compound  space group  system  functional  remark  result  observed
tetragonal Y2SiCrO8  I-4  -  WC  -  volume 11.2 Å³ per atom  -
trigonal Sn3S4Te2  P3m1  -  SCAN+rVV10  -  volume 25.5 Å³ per atom  -
monoclinic Sc3BiTe5Se  P21/m  -  r2SCAN meta-GGA  -  volume 30.4 Å³ per atom  -
orthorhombic IrCuZn6 intermetallic  Pmm2  -  r2SCAN meta-GGA  -  elastic Debye temperature 321.2 K  -
orthorhombic Mg2BiPO6  Cmcm  -  HSE06 hybrid DFT  -  formation energy -2.42 eV per atom  -
orthorhombic InGaS2Se  Cmc21  -  PBEsol+D3(BJ)  -  calculated smallest direct gap 1.482 eV  -
rhombohedral MgGeO3 (magnesium metagermanate)  R3  R3 order with 62% unlike pairs  DFT (PBEsol)  -  energy relative to the R-3 order with 25% unlike pairs 110.6 meV/atom  -
trigonal cadmium copper oxide (CdCu7O8)  P3m1  -0.5% biaxial strain in the (0001) plane  r2SCAN meta-GGA  -  lattice constant a 3.148 Å; lattice constant c 21.77 Å; density 6.090 g/cm³; mean distance to the nearest neighbour 1.933 Å; shortest distance from Cd to its first shell of neighbours 2.161 Å; longest distance from Cd to its first shell of neighbours 2.183 Å  -
tetragonal YLuSn intermetallic  P4/nmm  -  PET-OMAD-S (machine-learned potential)  -  volume 26.9 Å³ per atom  -
monoclinic ordered SnS0.5Se1.5  Cm  -  r²SCAN+D3(BJ)  -  calculated band gap 1.82 eV  -
fergusonite lanthanum orthoniobate  C2/c  +1.5% shear strain between [100] and [010]  r2SCAN meta-GGA  doubtful  mean electron effective mass 1.33 electron masses  -
tetragonal sodium beryllium arsenide (NaBe4As3)  P4/mmm  -  r2SCAN meta-GGA  doubtful: the cell is unstable against strain in DFT  elastic constant C11 157.5 GPa; elastic constant C12 2.69 GPa; elastic constant C13 16.09 GPa; elastic constant C33 81.37 GPa; elastic constant C44 -8.35 GPa  -
trigonal RuNi3Co2 intermetallic  P3m1  -  GAM  doubtful: it includes the strain energy of another functional's geometry  formation energy 0.12 eV per atom  -
triclinic ordered Cs0.4Na0.2Li0.4Br  P1  +3% uniaxial strain along [100], other dimensions held  GW (G0W0@r²SCAN)  -  calculated band gap 6.76 eV  -
rhombohedral calcium technetium fluoride (CaTcF6)  R-3  -  PET-MAD-S 1.6 (machine-learned potential)  without LO-TO splitting  highest zone-center phonon frequency 630 cm⁻¹  -
trigonal barium osmium iron oxide (BaOsFeO6)  P312  -  DFT (PBEsol)  doubtful  volume 14.0 Å³ per atom  -
orthorhombic CsPbI3 (caesium lead triiodide)  Cmcm  -0.8% biaxial strain in the (001) plane  r2SCAN meta-GGA  -  longest distance from Cs to its first shell of neighbours 4.029 Å; strain normal to the (001) plane 0.545 %  -
tetragonal MgGeP2 (magnesium germanium diphosphide)  I-42d  -  DFT (PBEsol)  -  calculated band gap 1.30 eV  MgGeP2 (sphalerite, F-43m): band gap 2.0 eV
triclinic CuV2O6 (copper(II) metavanadate)  P-1  -1% uniaxial strain along [001]  DFT (PBEsol)  -  volume 12.6 Å³ per atom  -
monoclinic Nb2W3Ni intermetallic  C2  at 8 GPa  HSE12s  -  volume 15.4 Å³ per atom  -
tetragonal FeIr3Ga2 intermetallic  P4/mmm  -  WC  -  density of states within about 0.2 eV of the Fermi level 0.488 states/eV per atom; spin polarisation near the Fermi level -49.18 %; largest spin moment on one atom 3.043 μB  -
C12H6N2O2S2  P21/c  at 4 GPa  HSE06+D3(BJ)  -  calculated smallest direct gap 1.440 eV  -
tetragonal MoCr7 intermetallic  I4/mmm  at 6 GPa  r2SCAN meta-GGA  -  lattice constant a 4.039 Å; lattice constant c 11.44 Å; density 8.182 g/cm³; mean distance to the nearest neighbour 2.459 Å; mean distance from the Mo site to its 8 nearest neighbours 2.496 Å  -
tetragonal MnFe6Co intermetallic  P4/mmm  +0.75% uniaxial strain along [001]  DFT (PBEsol)  -  density of states within about 0.2 eV of the Fermi level 1.010 states/eV per atom; spin polarisation near the Fermi level 33.11 %; largest spin moment on one atom 2.270 μB; energy relative to the unstrained cell 0.296 meV/atom; uniaxial stress, positive in tension 1.271 GPa  -
trigonal AgCoCu2Al6 intermetallic  P3m1  -  r2SCAN meta-GGA  -  volume 14.9 Å³ per atom  -
C6H4BCl3N2Se  C2/m  at 4.5 GPa  HSE06+D3(BJ)  -  calculated smallest direct gap 2.074 eV  -
trigonal potassium cadmium chromium bromide (KCdCrBr6)  P312  -  DFT-LDA  -  largest spin moment on one atom 2.741 μB  -
orthorhombic ordered AlP0.5As0.5  Pmn21  +1.2% uniaxial strain along [010]  PBEsol+D3(BJ)  -  mean electron effective mass 0.31 electron masses  -
cubic cobalt nickel aluminum oxide (CoNiAl4O8)  F-43m  -  DFT (PBEsol)  not the ground state  volume 9.4 Å³ per atom  -
rhombohedral vanadium manganese selenide (VMn3Se6)  R-3  -  r2SCAN meta-GGA  -  formation energy -0.82 eV per atom  -
A15 Nb3Si  -  -2.4% biaxial strain in the (111) plane  vdW-DF2  -  density of states within about 0.2 eV of the Fermi level 1.242 states/eV per atom  -
hexagonal SrO (strontium monoxide)  P63/mmc  +1% biaxial strain in the (11-20) plane  DFT (PBEsol)  -  calculated smallest direct gap 2.995 eV  SrO (Fm-3m): smallest direct gap 5.79 eV (at X, at an unstated temperature, by optical measurements, on a single crystal)